Calculated properties

cubic ordered Cd₀.₂₅Zn₀.₇₅Se (P-43m, No. 215) was studied in evGW0 from r2SCAN, where its minimum direct band gap (evGW0) equals 2.52 eV. In the lab, Cd0.25Zn0.75Se (alloy, F-43m) shows a band gap of 2.46 eV (film, 15 K, photoluminescence).